* orthorhombic AgAuO (space group Cmme), +0.8% axial strain in the [100] direction: DFT-PBEsol distance from Au to its farthest first-shell neighbor 1.996 Å, mean lateral strain ε_lat -0.328 %
* orthorhombic MgPb (space group Pmma): DFT-PBEsol unit-cell parameter a 5.334 Å, cell length b 3.544 Å, lattice parameter c 5.334 Å, D_calc 7.623 g cm⁻³, average nearest-neighbor distance 3.201 Å, shortest Mg–neighbor distance in the first coordination shell 3.201 Å
* orthorhombic CoFe3Ni8 (space group Pmmm), biaxially strained by -1.2% in the (001) plane: MEAM (force field) strain energy per atom 3.018 meV/atom, avg. in-plane stress (+ = tension) -3.644 GPa
* trigonal AgCoF6Zn (space group P-31c): DFT-r2SCAN largest on-site spin moment 2.980 μ_B
* orthorhombic NiSi2Ti (space group Pmn21), biaxially strained by +1.6% in the (001) plane: CHGNet 0.3.0 (machine-learned potential) strain energy per atom 2.607 meV/atom, avg. in-plane stress (+ = tension) 1.696 GPa
* tetragonal ordered Sn0.25Si0.25Ge0.5 (space group P-4m2), (100) in-plane biaxial strain of +1.5%, no out-of-plane cell relaxation: GFN1-xTB (tight binding) strain energy per atom 5.624 meV/atom, avg. in-plane stress (+ = tension) 2.264 GPa
* tetragonal AlLa2O6Sc (space group P4/mmm): DFT-r2SCAN calculated Eg 3.50 eV
* orthorhombic Co3Ru (space group Cmmm): MACE-MPA-0 (machine-learned potential) enthalpy of formation 0.16 eV per atom
* rhombohedral Cr3O6Ti (space group R3), +1% axial strain in the [1-100] direction: DFT-PBEsol unit-cell parameter a 4.919 Å, lattice parameter c 13.76 Å, D_calc 5.213 g cm⁻³, average nearest-neighbor distance 1.949 Å, shortest Cr–neighbor distance in the first coordination shell 1.946 Å, distance from Cr to its farthest first-shell neighbor 2.016 Å
* CSi3 (space group R3m): DFT-PBE average volume per atom 14.8 A^3/atom
* monoclinic HfO8SiZr2 (space group Cm), at the lattice parameters of HfZr2TiO8: DFT-PBEsol calculated minimum vertical band gap 3.539 eV
* LaScBiAlO6 (space group R3), -3.6% uniaxial strain along [1-100]: PET-OMAD-S (machine-learned potential) average volume per atom 12.9 A^3/atom
* monoclinic AlGaP2Se8 (space group C2): DFT (LDA) hole eff. mass (directional harmonic avg.) 0.446 m_e
* layered LiCoO2 (space group R-3m): WC average volume per atom 7.9 A^3/atom [experimental value: volume = 8.04 Å³/atom (298 K, diffraction)]
* tetragonal CaPSY (space group P4/mmm), biaxially strained by -0.8% in the (100) plane: DFT-PBEsol lattice parameter c 5.597 Å, D_calc 3.637 g cm⁻³, average nearest-neighbor distance 2.798 Å, shortest Y–neighbor distance in the first coordination shell 2.798 Å, distance from Y to its farthest first-shell neighbor 2.799 Å, strain perpendicular to the (100) plane 0.510 %
* cubic GaO6Sr2Ta (space group Fm-3m): DFT-PBEsol B0 177 GPa
* PbGe9 (space group Imm2), -1.5% uniaxial strain along [100]: PET-OMAD-S (machine-learned potential) strain energy per atom 1.440 meV/atom, uniaxial stress σ (positive in tension) -1.242 GPa
* cubic O4SiTi (space group F-43m): DFT-PBEsol average volume per atom 20.6 A^3/atom
* trigonal O2SnZn (space group P3m1): vdW-DF-C09 enthalpy of formation -1.27 eV per atom
* orthorhombic GeNiTi (space group Pnma): DFT-r2SCAN enthalpy of formation -0.71 eV per atom
* orthorhombic CsO (space group Immm), biaxially strained by +1% in the (100) plane: DFT-PBEsol average volume per atom 25.7 A^3/atom [experimental value: unstrained CsO (Immm): volume = 26.11 Å³/atom (diffraction)]
* kutnahorite (C2CaMnO6), at the lattice parameters of CaMgC2O6: mBJ (remark: doubtful) hole eff. mass (directional harmonic avg.) 4.934 m_e
* tetragonal NbSe8Ti3 (space group P-4m2), 1 GPa: DFT (LDA) unit-cell parameter a 4.366 Å, lattice parameter c 12.60 Å, D_calc 6.006 g cm⁻³, average nearest-neighbor distance 2.530 Å, mean distance d_avg of the 4 nearest atoms from the Nb site 2.545 Å
* monoclinic ordered Ge0.5Si0.5O2 (space group P21), 4 GPa: DFT-r2SCAN electron effective mass 0.50 m_e
* cubic ordered Si0.875Ge0.125 (space group P-43m): HSE06@PBE calculated Eg 0.95 eV
* trigonal CrN2Zr (space group P-3m1), at the lattice parameters of ZrMoN2: DFT-r2SCAN magnetization M 0.65 μ_B/atom
* cubic CaO6Pb2W (space group Fm-3m): DFT-PBEsol lowest zone-center optical phonon frequency (negative if imaginary) -197.9 1/cm, orientationally averaged electronic relative permittivity εr,∞ 6.835, long-wavelength refractive index n∞ averaged over polarisation directions 2.614, optical birefringence (extraordinary minus ordinary) 0.000
* cubic perovskite PbSnO3 (space group Pm-3m): DFT-HSE06 calculated minimum vertical band gap 4.170 eV [experimental value: PbSnO3 (Fd-3m): band gap = 2.8 eV (powder, UV-vis diffuse reflectance)]
* trigonal ordered Mg0.5Zn0.5O (space group P3m1), (0001) in-plane biaxial strain of +1.5%, no out-of-plane cell relaxation: HSE06@PBE calculated minimum vertical band gap 3.365 eV [experimental value: Mg0.5Zn0.5O (alloy, P63mc): band gap = 4.5 eV (film)]
* monoclinic BrPbS2Sb (space group C2/m): r2SCAN+rVV10 (remark: without LO-TO splitting) highest Γ-point phonon frequency 297 1/cm
* cubic FeSi (space group P213), at the lattice parameters of RuSi: DFT-PBEsol mean density of states in a window of roughly ±0.2 eV centred on EF 0.897 states/eV per atom, DOS spin polarization near EF -72.03 %, largest on-site spin moment 1.148 μ_B
* trigonal AgPtRu2 (space group P3m1), biaxially strained by -3% in the (0001) plane: WC calculated Eg 0.00 eV